Computed values

Hg₂GeSiAs₄ (I4̄, tetragonal) by r2SCAN+rVV10 => energy of formation -0.01 eV per atom
MnCo₂Al₄ (P4/mmm, tetragonal) by r2SCAN => energy of formation -0.37 eV per atom
Sb₄SiS₇ (P3̄m1, trigonal) by HSE06+D3 => energy of formation -0.17 eV per atom
HgP2 (P-3m1) by r2SCAN+D4 => energy of formation 0.04 eV per atom
Rb₂PbO₃ (Cmc2₁, orthorhombic) by r2SCAN => energy of formation -1.35 eV per atom
defect chalcopyrite cadmium thiogallate (I4̄, tetragonal) by r2SCAN => energy of formation -0.85 eV per atom
AcNi₂Sn₂ (Fddd, orthorhombic) by r2SCAN => energy of formation -0.51 eV per atom
HfTaRe (Imma, orthorhombic) by r2SCAN => energy of formation -0.40 eV per atom
ZnAl₁₀O₁₆ (R3m, rhombohedral) by r2SCAN => energy of formation -3.19 eV per atom
Ge₅Se₆ (R3̄m, rhombohedral) by r2SCAN+D4 => energy of formation -0.19 eV per atom
α-tantalum hemicarbide (P3̄m1, trigonal) by r2SCAN => energy of formation -0.69 eV per atom [experiment: formation enthalpy -203 kJ/mol (298 K)]
defect chalcopyrite CdAl2Te4 (I-4) by HSEsol => energy of formation -0.57 eV per atom
NaCuO (I4/mmm, tetragonal) by r2SCAN+U => energy of formation -1.16 eV per atom
TiW₈ (I4/mmm, tetragonal) by r2SCAN => energy of formation -0.06 eV per atom
Cu₂MgSiS₄ (I4̄2m, tetragonal) by r2SCAN+rVV10 => energy of formation -0.85 eV per atom
Ti₃MoGa₂ (Cmmm, orthorhombic) by r2SCAN => energy of formation -0.49 eV per atom
CaZr₄N₅ (I4/m, tetragonal) by r2SCAN => energy of formation -1.86 eV per atom
PdCr₂O₆ (Pnnm, orthorhombic) by r2SCAN+U => energy of formation -1.51 eV per atom
TiWB (Cmcm) by r2SCAN => energy of formation -0.61 eV per atom
bismuth oxyselenide (I4/mmm, tetragonal) by r2SCAN => energy of formation -1.05 eV per atom [experiment: formation enthalpy -438 kJ/mol, or -0.907 eV per atom (give or take 0.035, at 298 K, from decomposition pressures)]
Ti₂VO₄ (C2/c, monoclinic) by r2SCAN+U => energy of formation -2.83 eV per atom
Tl₂Cd₅Se₈ (I4̄m2, tetragonal) by r2SCAN+rVV10 => energy of formation -0.55 eV per atom
YSbSe3 (P21/m) by r2SCAN+rVV10 => energy of formation -1.21 eV per atom
HfMoAl6 (P4/mmm) by r2SCAN => energy of formation -0.38 eV per atom
Ge₃Si₁₃ (P1, triclinic) by r2SCAN => energy of formation 0.01 eV per atom
double perovskite Ho₂NiMnO₆ by r2SCAN+U => energy of formation -2.91 eV per atom
BaNi₂F₆ (P3̄1m, trigonal) by r2SCAN => energy of formation -2.89 eV per atom
NiTiTeO₆ (P312, trigonal) by r2SCAN+U => energy of formation -1.85 eV per atom
CsSmGeSe4 (P212121) by r2SCAN+rVV10 => energy of formation -1.37 eV per atom
Ta₂NiAs (P2₁/m, monoclinic) by r2SCAN+rVV10 => energy of formation -0.48 eV per atom
Mg₂GaSbN₄ (Pc, monoclinic) by r2SCAN+rVV10 => energy of formation -0.63 eV per atom
Zr4Re2N (Fd-3m) by r2SCAN => energy of formation -0.73 eV per atom